DFT results

GW (G0W0 from r²SCAN) predicts that AlIn2N3 [I-4m2] ((001) biaxial strain, ε = +1.5%) has a computed direct band gap of 1.401 eV.

rVV10 predicts that GeTe2 [P2_1/c] (pressure: 1.5 GPa) has a mean atomic volume of 31 Å3/atom.

GGA-PBEsol predicts that Os2O5 [C2/m] has a lowest Γ-point phonon frequency excluding acoustic modes (imaginary reported as negative) of 134.8 1/cm.

HSE06 predicts that MgPb4S3Se2 [I4mm] has a computed direct band gap of 1.224 eV and a harmonic mean of the directional hole effective masses of 0.268 m_0.

r²SCAN predicts that AlSb [F-43m] ((110) biaxial strain, ε = +1.6%) has a strain energy Es of 5.463 meV/atom and an average of the two in-plane principal stresses (tension taken as positive) of 1.818 GPa.

r²SCAN gives LiNaGeF6 [P312] a theoretical density of 3.380 g/cc, an average nearest-neighbor distance ⟨dNN⟩ of 1.883 Å, a length of lattice vector a of 5.032 Å, a c-axis length of 4.851 Å and an average of the 6 shortest interatomic distances from the Na site of 2.311 Å.

Experimentally, unstrained Cs2PuCl6 (J1_13 type, P-3m1) has a = 7.44, c = 6.04 Å. GGA-PBEsol gives Cs2PuCl6 [P-3m1] (+1.6% biaxial strain in the (11-20) plane) a length of lattice vector a of 7.443 Å, a c-axis length of 6.125 Å, a theoretical density of 4.135 g/cc, an average nearest-neighbor distance ⟨dNN⟩ of 2.813 Å, a minimum distance from Cs to its nearest neighbors of 3.656 Å and a maximum first-shell Cs–neighbour separation r_max of 3.776 Å.

GGA-PBEsol predicts that IrNb5 [Cmmm] (remark: without LO-TO splitting) has a highest optical phonon frequency at Γ of 250 1/cm.

GGA-PBEsol gives InAcSe2 [P2_1/m] a mean atomic volume of 28 Å3/atom.

r²SCAN predicts that ZnInGaGeN4 [Pm] has a lowest Γ-point phonon frequency excluding acoustic modes (imaginary reported as negative) of 105.3 1/cm.

HISS predicts that ScRhPt2 [P4/mmm] (+2% uniaxial strain along [100], other dimensions held) (remark: without LO-TO splitting) has a highest optical phonon frequency at Γ of 242 1/cm.

PET-OMAD-S (machine-learned potential) gives MgCd5S4TeSe [Pm] a Hill-averaged shear modulus GH of 15.60 GPa, a modulus of elasticity (Hill average) of 42.64 GPa, an ω_max(Γ) of the simulation cell of 334.2 1/cm, an enthalpy of mixing ΔH_mix from the Pmm2 end members Cd5MgS4Se2 and Cd5MgS4Te2 of 0.658 meV/atom, a Poisson's ratio (Hill) of 0.366 and a longitudinal sound velocity vl (polycrystalline) of 3.912 km/s.

HSE06 gives CdZnO2 [P4/mmm] (+2.4% [001] uniaxial strain) a lowest Γ-point phonon frequency excluding acoustic modes (imaginary reported as negative) of -160.7 1/cm.

In experiments on Si3N4 (Fd-3m), the band gap is 4.85 eV (powder, soft X-ray emission and absorption). HLE17 gives spinel Si3N4 a computed band gap of 4.3 eV.

r²SCAN gives K2NaP [Fm-3m] a theoretical density of 1.863 g/cc, an average nearest-neighbor distance ⟨dNN⟩ of 3.370 Å, a length of lattice vector a of 7.782 Å and an average of the 8 shortest interatomic distances from the Na site of 3.370 Å.

GGA-PBEsol predicts that Pt5PdTa4 [Amm2] has a mean atomic volume of 16 Å3/atom.

LDA+SOC predicts that TaTi3C [Pm-3m] has a mean atomic volume of 14 Å3/atom.

SCAN predicts that Ni6GeAs [P4/mmm] has a N(E) within ~0.2 eV of EF of 0.611 states/eV per atom.

HSEsol gives ZnMg2Se2Te [I-4m2] (fixed Cd2ZnSe2Te cell) a computed band gap of 2.2 eV.

GGA-PBEsol predicts that KFrF2 [R-3m] (remark: doubtful) has a harmonic mean of the directional hole effective masses of 3.228 m_0.

When GaLiTe2 (chalcopyrite, I-42d) is measured, the band gap is 2.31 eV. r²SCAN gives GaLiTe2 [P3m1] (remark: doubtful: the gap is so narrow that the bands may be crossed or inverted) a computed band gap of 0.1 eV.

r²SCAN predicts that Sn5SSe2Te2 [R3m] (remark: without LO-TO splitting) has a highest optical phonon frequency at Γ of 197 1/cm.

LDA gives SrKAs [F-43m] an incompressibility of 30 GPa.

HSE06 predicts that KCs2Br3 [P-3m1] has a length of lattice vector a of 5.022 Å, a c-axis length of 12.40 Å, a theoretical density of 3.338 g/cc and an average nearest-neighbor distance ⟨dNN⟩ of 3.526 Å.